DFT (r2SCAN) gives HgSn2Ge4SiAs2 (space group I-4m2) an enthalpy of formation of 0.0 eV atom⁻¹.
Experimentally, TaSi2 (P6422) has a work function of 4.75 eV. r2SCAN+rVV10 predicts that the (10-11) surface of C40 TaSi2 (space group P6222) has a work function of 4.7 eV.
r2SCAN+rVV10 predicts that SmErO3 (space group Pnma) has an atomic volume of 14 A^3/atom.
r2SCAN+rVV10 gives CaY3Te4 (space group Pm-3m) a D_calc of 5.76 g cm⁻³, a ΔE vs. competing phases of 38 meV per atom, a crystal binding energy relative to isolated atoms of 4.77 eV atom⁻¹ and an electronic DOS g(E_F) of 0.49 per eV per atom.
DFT (r2SCAN) predicts that the Hf5Te4(120) surface (space group No. 87) has a surface formation energy of 0.7 J m⁻².
AMSET without the carriers' screening of phonons (r2SCAN's bands fitted to HSE06's, with spin-orbit coupling) predicts that ordered GaSb0.75As0.25 (space group No. 121) has an AMSET thermopower at n = 10¹⁹ cm⁻³ and T = 600 K of -222 μV/K and an inverse electron lifetime due to polar phonons in the impurity-free crystal at 600 K of 8.2 per ps.
When Ba2IP (anti-α-NaFeO2 type, R-3m) is measured, the density is 4.48 g/cm³. r2SCAN+rVV10 gives Ba2IP (space group No. 160) a D_calc of 4.50 g cm⁻³ and a crystal binding energy relative to isolated atoms of 4.05 eV atom⁻¹.
Boltzmann equation in PET-MAD, on a structure that the potential relaxed and DFT didn't gives B2BeS4 (space group No. 121) (temperature: 300) a κ_C/(κ_P + κ_C) at 300 K (phonon BTE, ML potential) of 0.31 %, a fraction of the scattering of heat-carrying phonons arising from four-phonon (4ph) processes at 300 K in a Boltzmann transport calculation with a machine learning interatomic potential (MLIP) of 2.1 %, a Λ_50 at 300 K (phonon BTE, MLIP) of 140.1 nm, a MLIP lattice thermal conductivity in the a direction at 300 K from the phonon BTE of 77.50 W/(m·K), a κ_lat along the b axis at 300 K from the phonon Boltzmann equation with a machine-learned potential of 77.50 W/(m·K) and a MLIP-based BTE lattice thermal conductivity along c at 300 K of 45.69 W/(m·K).